Simulation summary

- Sc3AlN4 (C2/m), +0.75% biaxial strain parallel to (001): AM05 calculated band gap 0.2 eV
- BaSr2SnO (P4/mmm): r2SCAN transverse speed of sound in a polycrystal 2.590 km/s, elastic Debye temperature 276.4 K
- LaMn2Sb2 (P-3m1): r2SCAN bulk modulus 59 GPa
- InGaBSb3 (Imm2): PBEsol density of states within about 0.2 eV of the Fermi level 0.089 states/eV per atom, shear modulus (Hill average) 28.55 GPa, Young's modulus (Hill average) 73.73 GPa, Poisson's ratio (Hill average) 0.291, Vickers hardness (empirical estimate) 4.311 GPa, longitudinal speed of sound in a polycrystal 4.069 km/s
- HfSn3O8 (C222): ωB97X calculated smallest direct gap 9.224 eV
- CuAl (Pm-3m), +0.8% biaxial strain in the (001) plane: HISS lowest optical phonon at the zone centre (negative if imaginary) 247.2 cm⁻¹
- NbCo2Cu (Fm-3m), using the NbCo2Al cell parameters: PBEsol net moment 0.0 μB per atom
- Ag2SnSTe2 (Cmc21): optB86b-vdW calculated band gap 0.0 eV
- LiLuNiSn (F-43m), -1% biaxial strain parallel to (001): PBEsol calculated band gap 0.4 eV
- YLu2TaO7 (Cmcm): r²SCAN+D3(BJ) hole mass (harmonic mean over directions) 1.627 m_e
- CrB-type VB (Cmcm), +2.4% biaxial strain in the (100) plane: r2SCAN lattice constant a 2.994 Å, lattice constant b 8.197 Å, lattice constant c 3.028 Å, density 5.518 g/cm³, mean distance to the nearest neighbour 2.032 Å, shortest distance from B to its first shell of neighbours 1.819 Å [experiment: VB (Cmcm): a = 3.059, b = 8.046, c = 2.971 Å (polycrystal, X-ray diffraction, on the paper's own axes); unstrained VB (Cmcm): density = 5.62 g/cm³ (X-ray density)]
- Cd2Zn3Te5 (I-4m2): PBEsol bulk modulus 46 GPa
- RbAg2RhF6 (R-3), +0.8% biaxial strain parallel to (11-20): r2SCAN energy relative to the unstrained cell 0.268 meV/atom, mean in-plane stress, positive in tension 0.324 GPa
- HfRuCoAl (F-43m): HSE06 longitudinal speed of sound in a polycrystal 6.002 km/s, transverse speed of sound in a polycrystal 3.539 km/s, elastic Debye temperature 481.9 K
- Cu5In (C2/m): PET-MAD-S 1.6 (machine-learned potential) lowest optical phonon at the zone centre (negative if imaginary) 91.05 cm⁻¹
- Hf2Zr3Ga (P4/mmm): r2SCAN resistivity times mean free path, ρλ (along c) 18.01 10⁻¹⁶ Ω m²
- PdTe2 (Pnnm): r2SCAN lattice constant a 5.529 Å, lattice constant b 6.762 Å, lattice constant c 4.156 Å, density 7.730 g/cm³, mean distance to the nearest neighbour 2.762 Å [experiment: PdTe2 (CdI2 type, P-3m1): density = 8.29 g/cm³ (polycrystal)]
- MgAg2SiTe4 (I-42m): PET-OMat-S+D3(BJ) (machine-learned potential) elastic constant C44 17.58 GPa, Poisson's ratio (Hill average) 0.362, longitudinal speed of sound in a polycrystal 3.432 km/s, transverse speed of sound in a polycrystal 1.595 km/s, elastic Debye temperature 171.1 K
- Mg2TeSe (P4/nmm), 2:2 superlattice: PBEsol hole mass (harmonic mean over directions) 0.487 m_e, shear modulus (Hill average) 36.43 GPa, Young's modulus (Hill average) 89.49 GPa, Poisson's ratio (Hill average) 0.228, longitudinal speed of sound in a polycrystal 4.751 km/s, transverse speed of sound in a polycrystal 2.819 km/s
- CaPd2AsP3 (Imm2), biaxially strained by +2.4% in the (001) plane, cell otherwise fixed: PET-OMat-S (machine-learned potential) energy relative to the unstrained cell 13.06 meV/atom, mean in-plane stress, positive in tension 4.033 GPa
- Nb2WCN2 (Amm2), sheared by +3% between the [010] and [001] axes: SOGGA density of states within about 0.2 eV of the Fermi level 0.177 states/eV per atom, energy relative to the unstrained cell 5.923 meV/atom, shear stress 6.120 GPa
- BaAg4As2 (R-3m): PBEsol elastic constant C33 98.27 GPa, elastic constant C44 20.08 GPa, Poisson's ratio (Hill average) 0.368, longitudinal speed of sound in a polycrystal 3.468 km/s, transverse speed of sound in a polycrystal 1.583 km/s, elastic Debye temperature 192.0 K
- GaAl2P2N (Imm2): PBEsol+D3 calculated band gap 0.8 eV
- RbBiSTe (R3m): PBEsol shear modulus (Hill average) 18.05 GPa, Young's modulus (Hill average) 45.81 GPa, elastic constant C11 60.34 GPa, elastic constant C12 18.50 GPa, elastic constant C13 21.73 GPa